Simulation summary

DFT-PBE run on HfNbTi2O8 (Pm), +3.6% shear strain between [100] and [010] (remark: doubtful) finished: mean density of states in a window of roughly ±0.4 eV centred on EF = 0.333 states/eV per atom, DOS spin polarization near EF = 37.11 %
DFT-PBEsol run on Pb₄S₃Se (Pm, no. 6) (remark: without LO-TO splitting) finished: highest phonon wavenumber at q = 0 (without LO–TO splitting) = 115 cm⁻¹
DFT-r2SCAN run on VLaSe₂Te₂ (P6̄m2, no. 187) (remark: doubtful: it includes the strain energy of another functional's geometry) finished: heat of formation = -0.89 eV atom⁻¹
vdW-DF run on TaMn₃Li₂O₈ (C2/m, no. 12) finished: magnetization M = 0.28 μ_B/atom
DFT (LDA) run on TaHfC₂ (P4/mmm, no. 123) finished: heat of formation = -0.92 eV atom⁻¹
DFT-PBEsol run on tetragonal RuSrO₃ (I4/mcm, no. 140), -0.75% biaxial strain in the (001) plane finished: a-axis length = 5.447 angstrom, lattice parameter c = 7.961 angstrom, ρ = 6.654 g/cc, average nearest-neighbor distance = 2.080 angstrom, d_min(Sr–first shell) = 2.524 angstrom, longest Sr bond length in the first coordination shell = 3.042 angstrom [measured: unstrained RuSrO3 (orthorhombic, Pnma): density = 6.484 g/cm³]
DFT-PBEsol run on SnGe₃S₂Se₂ (Pm, no. 6) finished: calculated minimum direct band gap = 0.946 eV
DFT-r2SCAN run on WSiC2 (P3m1) finished: heat of formation = 0.12 eV atom⁻¹
DFT-PBEsol run on AlBP₂ (P1, no. 1), P1 order finished: ρ = 2.623 g/cc, average nearest-neighbor distance = 2.077 angstrom, a-axis length = 6.758 angstrom, lattice parameter b = 6.921 angstrom, lattice parameter c = 7.053 angstrom
DFT-r2SCAN run on AlInCu₂O₄ (P3̄m1, no. 164) finished: mean atomic volume = 11.8 A^3/atom
DFT-PBEsol run on MnN₂O₆ (Pa3̄, no. 205), -2% uniaxial strain along [111] finished: magnetization M = 0.56 μ_B/atom
MACE-MPA-0 (machine-learned potential) run on RbBr (P6₃/mmc, no. 194) finished: ΔE relative to the B1 phase = 45.12 meV atom⁻¹
DFT-HSE06 run on BVO4 (I-4), at 6 GPa finished: calculated bandgap = 4.40 eV
DFT-PBEsol run on Zn₂Mg₅O₇ (C2/m, no. 12), +3% uniaxial strain along [010] finished: static relative permittivity = 15.8
DFT-PBE run on In₇Co₁₁Mg₂ (P2/m, no. 10) finished: maximum site-projected spin moment = 1.740 μB
PBE0@PBE run on Ga3AlO6 (R3), -3% biaxial strain in the (0001) plane finished: calculated minimum direct band gap = 5.921 eV [measured: Al0.5Ga1.5O3 (alloy, monoclinic beta, C2/m): band gap = 5.15 eV (film, XPS energy loss onset)]
DFT-r2SCAN run on MnP-type FeP (Pnma, no. 62) (remark: doubtful: it includes the strain energy of another functional's geometry) finished: heat of formation = -0.45 eV atom⁻¹ [measured: formation enthalpy = -30 kcal/mol (298 K)]
SevenNet-l3i5 (machine-learned potential) run on Cd2SeTe (P-4m2) finished: compression modulus = 37 GPa
DFT-PBE run on rock-salt AgCl (Fm-3m), +1.6% uniaxial strain along [001], other dimensions held finished: static relative permittivity = 17.4 [measured: unstrained AgCl (Fm-3m): static permittivity = 12.3 (at 2 MHz)]
DFT-r2SCAN run on LaVO3 (R-3c), on the lattice of LaNiO3 finished: average nearest-neighbor distance = 2.027 angstrom, V-site bond length averaged over the 6 nearest neighbours = 1.938 angstrom
DFT (LDA) run on MnTh₂N₃ (C2/m, no. 12) finished: heat of formation = -1.65 eV atom⁻¹
MACE-MPA-0 (machine-learned potential) run on In₂CuAgPt₄ (P4/mmm, no. 123) finished: mean atomic volume = 16.5 A^3/atom
PET-MAD-S 1.6 (machine-learned potential) run on InIrAs (F4̄3m, no. 216) finished: polycrystalline longitudinal elastic wave velocity vl = 3.708 km s⁻¹, shear sound speed (polycrystalline) = 1.196 km s⁻¹, ΘD (elastic) = 150.2 K
WC run on MgZr (P4/mmm, no. 123), on the lattice of PdMg finished: elastic constant C44 = 115.1 GPa